r2SCAN meta-GGA gives Ba$_{2}$InVO$_{6}$ (space group Fm$\bar{3}$m) a ΔE$_{f}$ of -2.7 eV per atom.
optB88-vdW gives NbIr3 (space group Pm-3m) (on the lattice of HfIr3) a density of states within about 0.2 eV of the Fermi energy of 0.438 states/eV per atom and an avg. Fermi velocity v$_{F}$ of 5.799 10⁵ m/s.
revPBE gives CsSbF$_{6}$ (cesium hexafluoroantimonate) (space group R$\bar{3}$) a CBM effective mass of 0.94 mₑ.
B3LYP predicts that ScGaN2 (space group P3m1) (+2% biaxial strain in the (0001) plane) has a theoretical minimum direct band gap of 3.376 eV.
DFT-LDA gives TiO$_{2}$ (titanium dioxide) (space group Pnma) (remark: doubtful: it includes the strain energy of another functional's geometry) a ΔE vs. anatase of 109.1 meV per atom.
GFN1-xTB (tight binding) predicts that hcp ruthenium (space group P6$_{3}$/mmc) (remark: without LO-TO splitting) has an ω$_{max}$(Γ) of 197 cm^-1.
DFT (PBEsol) predicts that NaNCO (space group R3m) (+2.4% (0001) biaxial strain) has an atomic volume of 15 A^3/atom. When unstrained NaNCO (R3m) is measured, the volume is 13.93 Å³/atom (diffraction).
DFT (PBE) gives Na4H3I (space group Pm-3m) a ΔE$_{f}$ of -0.3 eV per atom.